Simulation summary

Calculations on PaVO5 in C2/c with hybrid DFT (HSE06) yield a calculated minimum vertical gap between the valence and conduction bands of 4.44 eV.

With r2SCANh, we obtain for In2GeTe in I-42d a calculated minimum vertical gap between the valence and conduction bands of 0.60 eV, a calculated Eg (with SOC) of 0.43 eV, a crystallographic density Dx of 5.50 g/cm^3 and a decomposition energy ΔEd (compound minus competing phases) of -15 meV atom⁻¹.

With hybrid DFT (HSE06), we obtain for Ba4SrO5 (barium strontium oxide) in R-3m a calculated minimum vertical gap between the valence and conduction bands of 3.46 eV and a calculated Eg (with SOC) of 3.42 eV.

Calculations on CuZn3InS5 (copper zinc indium sulfide) in C2221 with hybrid DFT (HSE06) yield a calculated minimum vertical gap between the valence and conduction bands of 2.19 eV.

As measured, MgZn3O4 (alloy, P63mc) has a band gap of 3.83 eV (film, optical absorption). Calculations on MgZn3O4 (magnesium zinc oxide) in Pmn21 with hybrid DFT (HSE06) yield a calculated minimum vertical gap between the valence and conduction bands of 3.23 eV.

Calculations on CuHg2GaS4 (copper mercury gallium sulfide) in I-4 with hybrid DFT (HSE06) yield a calculated minimum vertical gap between the valence and conduction bands of 1.02 eV, a calculated Eg (with SOC) of 1.01 eV, a crystallographic density Dx of 6.21 g/cm^3 and a decomposition energy ΔEd (compound minus competing phases) of 7 meV atom⁻¹.

With DFT (r2SCAN), we obtain for Rb2CoF4 (rubidium cobalt fluoride) in I4/mmm a calculated minimum vertical gap between the valence and conduction bands of 1.87 eV.

With hybrid DFT (HSE06), we obtain for Rb2SiS3 in C2/m a calculated minimum vertical gap between the valence and conduction bands of 3.99 eV and a calculated Eg (with SOC) of 3.91 eV.

Calculations on Ga4SbP3 in P-43m with hybrid DFT (HSE06) yield a calculated minimum vertical gap between the valence and conduction bands of 1.09 eV, a calculated Eg (with SOC) of 0.98 eV, a crystallographic density Dx of 4.58 g/cm^3 and a decomposition energy ΔEd (compound minus competing phases) of 65 meV atom⁻¹.

Calculations on Ag2HgSiSe3S in Cm with hybrid DFT (HSE06) yield a calculated minimum vertical gap between the valence and conduction bands of 1.28 eV.

With hybrid DFT (HSE06), we obtain for Li2HfS3 (lithium hafnium sulfide) in C2/m a calculated minimum vertical gap between the valence and conduction bands of 2.66 eV.

Calculations on Zr3SnO8 (zirconium tin oxide) in I-42m with r2SCAN+rVV10 yield a calculated minimum vertical gap between the valence and conduction bands of 4.52 eV.